Computed values

CsFeO2 (#122), transition: Néel by r2SCAN+rVV10 fit to orders → Weiss temperature θ from a fit to spin-configuration energies -2187 K, magnon bandwidth from energy mapping 201 meV, spin-wave velocity vsw from exchange constants fitted to different magnetic orders 63.5 km s⁻¹
YMnB4 (#65), double counting: fixed, kelvin: 600 by PBEsol+DMFT at 600 K with a fixed double counting → spectral weight on magnetic ions normalised to the total at the poorer edge of the DMFT energy gap, assigned 0 if there is no gap or a broad band sets it 0.0 %
Fe4TlSb12 (#204) by r2SCAN → V/N 23.4 Å³/atom
PbBeF4 (lead fluoroberyllate) (#85) by r2SCAN+rVV10 → total magnetic moment per atom 0.00 μB/atom
RbLiMgSe2 (I-4m2) by HSEsol → total magnetic moment per atom 0.00 μB/atom
Ca3MnO4 (#12) by a test of r2SCAN+U's magnetic order (no splitting calculated) → HSE06-calculated average altermagnetic (AM) splitting of opposite-spin bands 0.000 eV
PON (Cc) by r2SCAN → enthalpy of formation -1.28 eV/atom [measured: PON (alloy, I-42d): formation enthalpy -371.7 kJ/mol (298 K, high-temperature solution calorimetry in sodium molybdate melt)]
LiLu2SbO6 (P1) by HSE06 → V/N 13.1 Å³/atom
Ag3PO4 (Ccc2) by HSE06 → calculated Eg^dir 1.98 eV
La2ZnSiO6 (#148) by PBE0 → calculated band gap 6.60 eV
La2ZnPdO6 (#14) by PBE → total magnetic moment per atom 0.00 μB/atom
Zn2ThSe4 (#66) by HSE06 → calculated band gap 2.19 eV
HgAsO3 (P-31m) by HSE06 → calculated Eg^dir 2.86 eV
Sc2VH6 (#71), double counting: fixed, kelvin: 600 by PBEsol+DMFT at 600 K with a fixed double counting → spectral weight on magnetic ions normalised to the total at the poorer edge of the DMFT energy gap, assigned 0 if there is no gap or a broad band sets it 0.0 %
CsMn3O6 (#8) by r2SCAN → crystallographic density Dx 4.24 g/cm³, formation energy with respect to competing phases -12 meV atom⁻¹, crystal binding energy relative to isolated atoms 4.82 eV/atom
NpVB4 (#191) by r2SCAN → enthalpy of formation -0.70 eV/atom
LiAg2RhF6 (#148) by r2SCAN → crystallographic density Dx 6.04 g/cm³, crystal binding energy relative to isolated atoms 3.67 eV/atom
Li4Sr3Ti2N6 (#12) by r2SCAN → enthalpy of formation -1.15 eV/atom
LiLaSnP2 (P21/c) by r2SCAN → enthalpy of formation -0.96 eV/atom
Ti2Al5Si (#115) by PBE → incompressibility 112 GPa
Na2CuFeF6 (#225) by r2SCAN+U → V/N 13.1 Å³/atom
MnWO4 (manganese tungstate) (#109) by PBE+U → calculated band gap 2.09 eV
La3MnSb2O3 (P4/nmm) by r2SCAN → total magnetic moment per atom 0.00 μB/atom
CeCu2Si2 (I4/mmm) by PBEsol → common logarithm of the Kondo scale TK in K 2.9, Ce 4f⁰ weight in the Kondo model 18 %, average mixing strength of the 4f states from the Fermi energy down to 3 eV below it 91 meV
NaCl (P42/mnm) by PBE → V/N 31.9 Å³/atom [measured: NaCl (Fm-3m): volume 22.43 Å³/atom (diffraction)]
Be2BPN4 (#7) by r2SCAN → total magnetic moment per atom 0.00 μB/atom
alpha-silver(II) fluoride by rev-vdW-DF2 → enthalpy of formation -1.19 eV/atom [measured: formation enthalpy -86 kcal/mol (298 K)]
Pd2CuAl (#123) by the RPA on formation and cohesion (on PBEsol's orbitals) → ΔEf^RPA -0.66 eV/atom, cohesive energy E_coh from ACFDT-RPA 4.03 eV/atom
ZnMnTi2O6 (R3) by r2SCAN → max. atomic moment 4.04 μ_B, net magnetization 0.00 T, ferromagnetic stabilization energy relative to the lowest competing magnetic order -10 meV per magnetic atom
PbFeO3 (#221) by r2SCAN (remark: the magnetic order is undecided) → max. atomic moment 3.22 μ_B, net magnetization 0.81 T, Fermi-level spin polarization magnitude 44 %, ferromagnetic stabilization energy relative to the lowest competing magnetic order 2 meV per magnetic atom [measured: PbFeO3 (charge-ordered orthorhombic perovskite superstructure, Cmcm): ordered moment 3.8 μB (for Fe, 2 K, neutron powder diffraction)]
SrCaHf2O6 (#146) by r2SCAN → crystallographic density Dx 6.84 g/cm³, formation energy with respect to competing phases 59 meV atom⁻¹, crystal binding energy relative to isolated atoms 6.96 eV/atom
NbSBr (#160) by r2SCAN+rVV10 → total magnetic moment per atom 0.00 μB/atom